Computed values

DFT (PBE) run on Ni₂AuSn in P4/mmm, +3.6% biaxial strain in the (001) plane finished: DOS within ~0.2 eV of EF = 0.533 states/eV per atom, mean Fermi speed = 4.024 10⁵ m/s, energy difference ΔE with respect to the unstrained lattice = 8.184 meV per atom, half-trace of the in-plane stress tensor (compression negative) = 2.425 GPa
DFT (LDA) run on MgZnO₂ in P3m1, +3% biaxial strain in the (11-20) plane finished: volume = 11.8 Å³ per atom
DFT (PBEsol) run on AlTaO4 in C2/c finished: mass per unit volume = 7.991 g cm⁻³, ⟨dNN⟩ = 1.847 Å, length of lattice vector a = 6.358 Å, unit-cell parameter b = 10.01 Å, unit cell dimension c = 4.712 Å, conventional unit-cell parameter β = 131.1 deg; vs observed: AlTaO4 (alumotantite, Pbcn): density 7.47 g/cm³
DFT (PBEsol) run on CuZn₂GaS₄ in I4̄2m, -1.5% uniaxial strain along [001] (remark: without LO-TO splitting) finished: top zone-centre optical mode = 351 cm^-1
DFT (PBE) run on AlN finished: mean clamped-ion dielectric constant = 4.542; vs observed: electronic permittivity 4.6
MACE-MPA-0 (machine-learned potential) run on PbSi3O8 in Cmmm finished: volume = 9.5 Å³ per atom
PW91 run on HfZrO₄ in Cmmm (remark: doubtful: it includes the strain energy of another functional's geometry) finished: E − E(Pc) = 11.84 meV per atom
DFT (PBE) run on ScGaP₂O₈ in P4̄, -2% biaxial strain in the (001) plane (remark: doubtful: it includes the strain energy of another functional's geometry) finished: energy difference ΔE with respect to the unstrained lattice = 2.918 meV per atom
HSE06@PBE run on 3R-MoSSe finished: computed VBM–CBM gap = 1.14 eV; vs observed: MoSSe (P3m1): optical gap 1.68 eV (film, 1 layer, photoluminescence)
DFT (PBE) run on NaLiAl₂Se₄ in P4/mmm, on the lattice of NaLiSc2Se4 finished: elastic constant C33 = 96.38 GPa, elastic constant C44 = 24.08 GPa
rigid-ion Morse (force field) run on MgZnAl₄O₈ in F4̄3m finished: volume = 9.4 Å³ per atom
DFT (PBE) run on TaC in P3m1, at 4.5 GPa finished: DOS within ~0.2 eV of EF = 0.456 states/eV per atom